First-principles data

According to PBEsol, K3HfZr2Te6 [Cm] (remark: doubtful: it relaxed to a cell whose proportions differ from the given one's by over 8%) has a volume of 30.1 Å³ per atom.
According to PBEsol, NaKInGaF6 [F-43m] (+3% shear strain between [001] and [110]) (remark: without LO-TO splitting) has a top optical phonon of 523 cm⁻¹.
At the r2SCAN level, BaNiCu2 [R3m] shows an energy of formation of -0.01 eV per atom.
At the r2SCAN level, Sn3GeSe4 [Cm] (at 1.5 gigapascals) (remark: without LO-TO splitting) shows a top optical phonon of 235 cm⁻¹.
According to HSE06, RhLiCu4 [F-43m] has a density of states within about 0.2 eV of the Fermi level of 0.266 states/eV per atom, a shear modulus (Hill average) of 51.98 GPa, a Young's modulus (Hill average) of 135.4 GPa, an elastic constant C11 of 167.1 GPa, an elastic constant C12 of 87.60 GPa and an elastic constant C44 of 62.19 GPa.
At the PET-OMAD-S+D3(BJ) (machine-learned potential) level, GeNH6F [R3m] (remark: without LO-TO splitting) shows a top optical phonon of 2816 cm⁻¹.
According to PBEsol, Cs2NaGaH6 [Fm-3m] (same cell size and shape as Cs2NaInH6) (remark: without LO-TO splitting) has a top optical phonon of 1306 cm⁻¹.
At the MACE-MPA-0+D3(BJ) (machine-learned potential) level, CoAsO4 [C2/m] ((100) in-plane biaxial strain of +2.4%) shows a volume of 11.0 Å³ per atom.
According to LDA, NaTlFe2S4 [Cm] (remark: not the ground state; doubtful) has a density of states within about 0.4 eV of the Fermi level of 0.665 states/eV per atom.
According to LDA, Ca3SnF2 [Cmcm] has a volume of 21.8 Å³ per atom.
According to HSE06, lithium manganese(III) oxide [P2/c] has a largest spin moment on one atom of 3.406 μB. When LiMnO2 (Pmmn) is measured, the ordered moment is 3.69 μB (for Mn, at 11 K, by neutron diffraction, on a powder).
According to LDA, Ba2SrPbSe4 [P2/m] has an elastic Debye temperature of 223.8 K.
According to PBEsol, ZnAu2Sn [Fm-3m] has an energy of formation of -0.03 eV per atom.
At the HSE06 level, BeCdGeS2O2 [C2] shows a hole mass (harmonic mean over directions) of 0.701 m_e and an energy of mixing from BeCdGeO4 and BeCdGeS4 in the I-4 structure of 44.47 meV/atom.
According to PBEsol, PbSe2 [I4/mcm] (+0.75% biaxial strain in the (001) plane) (remark: without LO-TO splitting) has a top optical phonon of 258 cm⁻¹.
According to AM05, Cd6SSe2Te3 [Pm] (remark: doubtful: it includes the strain energy of another functional's geometry) has an energy of formation of -0.48 eV per atom.